{"formula": "NbMoS4", "case": "sheet", "xc": "DFT (PBEsol)", "work function [eV]": 6.1}
{"formula": "Sb3Al3PAs5", "sg": "P3m1", "xc": "DFT (PBE)", "average volume per atom [Å3/atom]": 29}
{"formula": "chalcopyrite ZnSiAs2", "case": "on the lattice of ZnGeAs2", "xc": "PBE+D3", "calculated minimum direct band gap [eV]": 0.752, "lab value": "unstrained ZnSiAs2 (I-42d): smallest direct gap = 2.13 eV (300 K, A transition, electroreflectance)"}
{"formula": "tetragonal calcium titanium ruthenium oxide (Ca2TiRuO6)", "sg": "P4/mmm", "xc": "DFT (LDA)", "formation energy from the elements [eV atom⁻¹]": -2.8}
{"formula": "hexagonal ordered K0.5Li0.5Se", "sg": "P6_3/mmc", "xc": "DFT (PBEsol)", "remark": "without LO-TO splitting", "top zone-centre optical mode [cm^-1]": 286}
{"formula": "rock-salt BaTe", "sg": "Fm-3m", "case": "+1.2% uniaxial strain along [001]", "xc": "PBEsol0", "calculated minimum direct band gap [eV]": 3.354}
{"formula": "GaAlP2", "sg": "P3m1", "case": "on the lattice of GaAlAs2", "xc": "DFT (PBEsol)", "Hill shear modulus [GPa]": 44.17, "VRH-averaged elastic modulus E [GPa]": 102.1, "elastic stiffness coefficient c11 [GPa]": 113.7, "elastic stiffness coefficient c12 [GPa]": 22.66, "elastic stiffness coefficient c13 [GPa]": 11.67}
{"formula": "In2PAs", "sg": "P-4m2", "xc": "PBE+D3", "average volume per atom [Å3/atom]": 28}
{"formula": "Tl2Ga2SeTe3", "sg": "Fmm2", "case": "+0.75% uniaxial strain along [100]", "xc": "HSE06@PBE", "remark": "doubtful: the k-points may have missed a band edge, or a crossing of bands", "calculated E_gap [eV]": 0.6}
{"formula": "rhombohedral scandium indium aluminum oxide (ScIn2AlO6)", "sg": "R3", "xc": "DFT (PBE)", "remark": "doubtful", "m_h* (harmonic average over directions) [m₀]": 2.453}
{"formula": "orthorhombic ordered RbAg4Te1.5Se1.5", "sg": "Pmm2", "xc": "MACE-MPA-0 (machine-learned potential)", "remark": "without LO-TO splitting", "top zone-centre optical mode [cm^-1]": 141}
{"formula": "hexagonal La2O3", "sg": "P-3m1", "case": "+1% uniaxial strain along [11-20]", "xc": "DFT (PBEsol)", "remark": "without LO-TO splitting", "top zone-centre optical mode [cm^-1]": 439, "lab value": "unstrained La2O3 (P-3m1): highest zone-centre phonon = 408 cm⁻¹ (single crystal, Raman spectroscopy)"}
{"formula": "hexagonal Hf6BSnSi", "sg": "P-6", "xc": "BLYP", "DOS within ~0.2 eV of E_F [states/eV per atom]": 0.547}
{"formula": "rhombohedral bismuth iron aluminum oxide (Bi2FeAlO6)", "sg": "R3", "case": "-1% biaxial strain in the (0001) plane", "xc": "PET-OMat-S (machine-learned potential)", "remark": "not the ground state", "energy relative to the unstrained structure [meV/atom]": 2.534, "average in-plane stress (σ_xx + σ_yy)/2 (tensile > 0) [GPa]": -3.424}
{"formula": "rhombohedral scandium bismuth aluminum oxide (Sc2BiAlO6)", "sg": "R3", "xc": "DFT (PBEsol)", "electron effective mass m* [m₀]": 0.88}
{"formula": "monoclinic copper chromium oxide (Cu2CrO4)", "sg": "C2/c", "xc": "MACE-MPA-0 (machine-learned potential)", "Hill shear modulus [GPa]": 36.35, "VRH-averaged elastic modulus E [GPa]": 100.8, "Hill-averaged Poisson ratio": 0.387, "longitudinal wave speed c_L in a polycrystal [km s⁻¹]": 5.954, "aggregate shear-wave velocity V_S [km s⁻¹]": 2.560, "Debye temperature from elastic constants [K]": 394.6}
{"formula": "cubic chromium ruthenium silicide (CrRu2Si)", "sg": "Fm-3m", "xc": "DFT (PBEsol)", "remark": "not the ground state", "average volume per atom [Å3/atom]": 13}
{"formula": "tetragonal potassium copper molybdenum nitride (KCuMoN2)", "sg": "P-4m2", "xc": "DFT (PBE)", "average volume per atom [Å3/atom]": 17}
{"formula": "hexagonal BN", "sg": "P-6m2", "xc": "DFT (LDA)", "remark": "without LO-TO splitting", "top zone-centre optical mode [cm^-1]": 1393, "lab value": "BN (hexagonal, AA' stacking, P63/mmc): highest zone-centre phonon = 1366 cm⁻¹ (Raman spectroscopy)"}
{"formula": "rhombohedral BiSb3SeTe5", "sg": "R3m", "case": "+1.5% uniaxial strain along [1-100]", "xc": "PBE+D3(BJ)", "lattice constant a [Å]": 4.305, "unit-cell parameter c [Å]": 58.84, "ρ [g/cm³]": 6.877, "nearest-neighbor distance averaged over all atoms [Å]": 3.012, "minimum distance from Sb to its nearest neighbors [Å]": 2.849, "longest Sb bond length in the first coordination shell [Å]": 3.179}
{"formula": "1T-SnSSe", "case": "-0.8% biaxial strain in the (0001) plane", "xc": "GW (G0W0 from PBE)", "calculated E_gap [eV]": 1.4, "lab value": "SnSSe (alloy, P-3m1): band gap = 1.59 eV (nanostructure, diffuse reflectance)"}
{"formula": "hexagonal ordered Ba0.5Sr0.5Hg5", "sg": "P6/mmm", "xc": "PW91", "DOS within ~0.4 eV of E_F [states/eV per atom]": 0.429}
{"formula": "orthorhombic Al3B5N8", "sg": "Amm2", "xc": "r²SCAN+rVV10", "average volume per atom [Å3/atom]": 11}
{"formula": "MgZnO2", "sg": "P3m1", "case": "-3% uniaxial strain along [0001], other dimensions held", "xc": "DFT (PBE)", "calculated E_gap [eV]": 1.9, "lab value": "MgZnO2 (alloy, P63mc): band gap = 4.5 eV (film)"}